tetragonal AcSBr (P4/nmm) (uniaxial [001] strain of -1.2%) was studied in HSE06 hybrid DFT, where its calculated band gap equals 4.17 eV.

Within WC, tetragonal GeSi7 (P-4m2) (uniaxial [001] strain of -3%) (remark: doubtful: the gap is so narrow that the bands may be crossed or inverted) is found to have a calculated band gap of 0.03 eV.

Within HSE06 hybrid DFT, cubic AlN (Fm-3m) ((111) biaxial strain, ε = -1%) is found to have a calculated band gap of 6.24 eV. As measured, unstrained AlN (adamantine, P63mc) has a band gap of 6.2 eV (300 K).

rhombohedral Cd3Hg2S5 (R3m) (-3% [0001] uniaxial strain, lateral dimensions fixed) was studied in CAM-B3LYP, where its calculated band gap equals 3.67 eV.

hexagonal LaSi2 (P6_3mc) was studied in HSE06 hybrid DFT, where its calculated band gap equals 0.00 eV. When LaSi2 (I41/amd) is measured, the band gap is 0 eV (a metal, no gap).

BaMnWO6 (P312) was studied in rMGGAC, where its calculated band gap equals 2.09 eV.

rhombohedral LaFeO3 (R-3c) (7.5 GPa) was studied in r2SCAN meta-GGA, where its calculated band gap equals 0.00 eV.

Within r2SCAN+D4, rhombohedral In2Al5P3As4 (R3m) is found to have a calculated band gap of 1.65 eV.

Within QSGW, rock-salt SrO (Fm-3m) is found to have a calculated band gap of 6.53 eV. Measurements on it find a band gap of 6.0 eV.

orthorhombic Cs2CdS2 (Ibam) was studied in HSE06 hybrid DFT, where its calculated band gap equals 3.31 eV.

trigonal In2Ga2As3Sb (P3m1) ((0001) biaxial strain, ε = +1%) was studied in DFT (PBEsol), where its calculated band gap equals 0.00 eV.

Within r2SCAN meta-GGA, CoRuAu2 (I-4m2) is found to have a calculated band gap of 0.00 eV.